Calculated properties

Task: estimate the DFT (r2SCAN) result for Be2ZnHg5S8 (C2).
Answer: average volume per atom 21.7 Å^3/atom

Q: What does DFT-PBEsol give for KPdF6 (R-3m) (-2.4% uniaxial strain along [1-100])?
A: The average volume per atom is 14.5 Å^3/atom.

Q: What does DFT-PBEsol give for MoHfN2 (P-6m2)?
A: The average volume per atom is 10.8 Å^3/atom.

Q: What does DFT (r2SCAN) give for Bi3Hg4Cs (P4/mmm)?
A: The average volume per atom is 33.8 Å^3/atom.

Q: What does GFN1-xTB (tight binding) give for AlB3N4 (Amm2)?
A: The average volume per atom is 7.6 Å^3/atom.

In the lab, Ta2SrO6 (Pnma) shows a volume of 13.12 Å³/atom (diffraction).
Task: estimate the hybrid DFT (HSE06) result for Ta2SrO6 (C2/m).
Answer: average volume per atom 14.8 Å^3/atom

Q: What does PET-OMat-S (machine-learned potential) give for In4N2AsSb (P-4m2) (+1% uniaxial deformation along [100])?
A: The average volume per atom is 23.5 Å^3/atom.

Task: estimate the DFT (r2SCAN) result for ZnCo4Si3 (R3) (under biaxial strain of -1.6% in the (0001) plane).
Answer: average volume per atom 10.8 Å^3/atom

Task: estimate the DFT (r2SCAN) result for Ca6AlSnO2 (Fm-3m).
Answer: average volume per atom 22.5 Å^3/atom

Task: estimate the DFT-PBEsol result for Zn2Cd5S6Se (R3m) (-3% uniaxial deformation along [0001]).
Answer: average volume per atom 23.4 Å^3/atom

Q: What does EAM (force field) give for Ni4Pd (C2/m)?
A: The average volume per atom is 11.8 Å^3/atom.

Q: What does DFT-PBEsol give for Ga4BP5 (R3m) (at 3 GPa)?
A: The average volume per atom is 17.8 Å^3/atom.

Q: What does DFT-PBEsol give for Be4MgSSe4 (R3m) (under biaxial strain of +1% in the (10-10) plane)?
A: The average volume per atom is 18.2 Å^3/atom.

Measurements on NbC (Fm-3m) find a volume of 11.16 Å³/atom (diffraction).
Task: estimate the DFT-PBEsol result for NbC (P-6m2).
Answer: average volume per atom 11.3 Å^3/atom

When VO2 (P21/c) is measured, the volume is 9.84 Å³/atom (diffraction).
Q: What does DFT-PBEsol give for VO2 (P21/c)?
A: The average volume per atom is 9.0 Å^3/atom.

Q: What does hybrid DFT (HSE06) give for HgK2SiTe4 (I-42m)?
A: The average volume per atom is 34.1 Å^3/atom.

Q: What does DFT (r2SCAN) give for CaMnRhP2 (I-4m2)?
A: The average volume per atom is 15.6 Å^3/atom.

Task: estimate the DFT (r2SCAN) result for RuAsS (P21).
Answer: average volume per atom 16.3 Å^3/atom

Q: What does BEEF-vdW give for NiRhRu4 (P3m1) (at 5 GPa)?
A: The average volume per atom is 13.3 Å^3/atom.

Task: estimate the DFT-PBE result for TbV4Ge2 (P42/mnm).
Answer: average volume per atom 16.7 Å^3/atom

Task: estimate the SevenNet-0+D3(BJ) (machine-learned potential) result for AsOF (Pnma).
Answer: average volume per atom 14.4 Å^3/atom

Task: estimate the DFT-PBEsol result for CuCrO4 (Cmcm) (remark: doubtful: this method may have relaxed the cell to another structure than the given one).
Answer: average volume per atom 11.5 Å^3/atom

Task: estimate the MACE-MPA-0+D3(BJ) (machine-learned potential) result for Sc3GaAl4N8 (Cm) (-1% biaxial strain in the (010) plane).
Answer: average volume per atom 11.7 Å^3/atom

Measurements on Si (Fd-3m) find a volume of 20.02 Å³/atom (298 K, diffraction).
Task: estimate the optPBE-vdW result for Si (P42/mnm).
Answer: average volume per atom 23.5 Å^3/atom

Task: estimate the hybrid DFT (HSE06) result for PbGeSeO6 (P312).
Answer: average volume per atom 12.8 Å^3/atom

Q: What does DFT (r2SCAN) give for KRbP6 (P4/mcc)?
A: The average volume per atom is 32.4 Å^3/atom.

Q: What does rVV10 give for C7H8Te (P21)?
A: The average volume per atom is 11.2 Å^3/atom.

Task: estimate the PET-OMat-S (machine-learned potential) result for Ti3ZrB2 (P-1).
Answer: average volume per atom 14.0 Å^3/atom

Task: estimate the PET-MAD-S 1.6 (machine-learned potential) result for Mg2Sn3SeTe4 (R3m).
Answer: average volume per atom 29.0 Å^3/atom

Task: estimate the DFT-PBEsol result for CoIrZr2 (R-3m).
Answer: average volume per atom 16.7 Å^3/atom

Q: What does hybrid DFT (HSE06) give for Na2CN2 (C2/m) (under biaxial strain of +2% in the (001) plane)?
A: The average volume per atom is 13.4 Å^3/atom.

Task: estimate the r²SCAN+D3(BJ) result for C2N4O4Te3 (C2/c) (+3% uniaxial strain along [100]).
Answer: average volume per atom 17.9 Å^3/atom